Calculated properties

When ScWN3 (R3c) is calculated with an optimally tuned hybrid (PBE-based), the tuned share of exact exchange at short range is 12.9 % and the spread of the Wannier function that it's tuned on is 1.97 Å². We ran DFT (r2SCAN) on the (111) surface of La5Ni2Al3 (Cmcm) (no spin) and found that its surface energy is 0.95 J/m2. We ran DFT (r2SCAN) on Pt8Ga7Sn8Sb (F-43m) and found that its net magnetic moment is 0.00 μB/atom. We ran DFT (r2SCAN) on the (301) surface of Ti2AgBe2 (P4/mbm) and found that its surface energy is 2.37 J/m2. When ErHgIn2 (P4/mmm) is calculated with r2SCAN+rVV10, the shear modulus is 39 GPa and the Young's modulus is 99 GPa. When ordered Mg0.5Hg0.5 (Pm-3m) is calculated with DFT (r2SCAN), the net magnetic moment is 0.00 μB/atom. When Zr5Ge2Sb2 (Cmce) is calculated with DFT (r2SCAN), the bulk modulus is 115 GPa. When the (100) perovskite potassium tantalate surface is calculated with r2SCAN+rVV10, the ionization energy is 4.73 eV. We ran DFT (r2SCAN) on Sr24Hf3WO32 (P4/mmm) and found that its volume is 17.3 Å³/atom. We ran r2SCAN+rVV10 on Mn2TiTe4 (C2/m) and found that its density is 6.21 g/cm³, its energy above competing phases is 47 meV/atom, its cohesive energy is 3.76 eV/atom and its states at Fermi level is 0.35 per eV per atom. When CuC3N7H4 (P-1) is calculated with r2SCAN+rVV10, the net magnetic moment is 0.00 μB/atom. We ran hybrid DFT (HSE06) on Mg4MnTe4Se (I-4) and found that its theoretical least direct gap is 3.20 eV and its theoretical band gap with spin-orbit coupling is 3.01 eV. We ran DFT (r2SCAN) on hexagonal molybdenum phosphide and found that its theoretical band gap is 0.00 eV. Measurements on it find a band gap of 0 eV (a metal, no gap). When zirconium trichloride (C2/m) is calculated with hybrid DFT (HSE06), the theoretical band gap is 1.27 eV. When a neutral O-site vacancy (V_O) in spinel zinc gallate (Fd-3m) is calculated with DFT (r2SCAN), the change of the net moment by a vacancy is 0.00 μB. We ran the study of a defect (r2SCAN, against HSE06's band edges) on Zr-site Bi (Bi_Zr) in Zr2ON2 (C2/m) and found that its defect's formation energy in mid-gap, under the growth that favours it is 4.08 eV. We ran DFT (r2SCAN) on FeSiB (Cmcm) and found that its formation energy is 0.06 eV/atom. We ran DFT (r2SCAN) on LiSrPd2As2 (P-3m1) and found that its net magnetic moment is 0.00 μB/atom. When Ta5Re3 (P4/mmm) is calculated with r2SCAN+rVV10, the surface energy of the lowest termination of the easiest face is 3.30 J/m² and the work function of the lowest termination of the easiest face is 5.03 eV. We ran DFT (r2SCAN) on Hf4CoN2 (Cmcm) and found that its shear modulus is 130 GPa and its Young's modulus is 320 GPa. When the (011) surface of Sr2CaUO6 (P21/c) is calculated with DFT (r2SCAN), the surface energy is 1.11 J/m2. We ran RPBE on the (20-1) surface of Pd5Ge2 (C2/c) and found that its surface energy is 0.93 J/m2. We ran the study of adsorption in HSE06+D4 (starting from r2SCAN+rVV10's structures) on the (0001) BiInTe2 surface (R-3m) (remark: at this coverage) and found that its adsorption energy of H by HSE06+D4 is 0.89 eV. When the (10-14) surface of Pd3S2 (R32) is calculated with RPBE, the work function is 5.15 eV. When LaMg3Ir (P21/m) is calculated with r2SCAN+rVV10, the density is 5.81 g/cm³, the energy above competing phases is 44 meV/atom, the cohesive energy is 3.80 eV/atom and the states at Fermi level is 0.48 per eV per atom. We ran r2SCAN+rVV10 on In2SbSe (P4/mmm) and found that its elongation of the equilibrium shape is 1.18, its flatness of the equilibrium shape is 1, its share of the equilibrium shape on its main form of face is 60 %, its mean surface energy of the equilibrium shape is 0.473 J/m², its formation energy of a 5 nm particle is -0.257 eV per atom and its sphericity of the equilibrium shape is 0.87. When the (131) Ti3Zn2Ga surface (Cmmm) is calculated with DFT (r2SCAN), the surface energy is 1.89 J/m2. When Sr-celsian (strontium aluminosilicate) (C2/c) is calculated with DFT (r2SCAN), the formation energy is -3.26 eV/atom. When Sc3As2S (Immm) is calculated with DFT (r2SCAN), the shear modulus is 67 GPa and the Young's modulus is 162 GPa. When Hf2InN (P63/mmc) (reaction: release_N2) is calculated with the RPA on a reaction (on r2SCAN's orbitals), the energy to give off N2 by the RPA is 7.35 eV per molecule. When interstitial Ba in Ba6Si2O (P21/c) is calculated with the study of a defect in DD-RSH-CAM (with r2SCAN's lattice and size correction), the defect's acceptor level by DD-RSH-CAM, above the valence-band top is 0.16 eV. We ran G0W0@r2SCAN (with r2SCAN's spin-orbit coupling added) on La4Se7S (P1) and found that its theoretical least direct gap by G0W0 with spin-orbit coupling is 1.54 eV and its theoretical excess of the least direct gap over the band gap by G0W0 with spin-orbit coupling is 0.78 eV.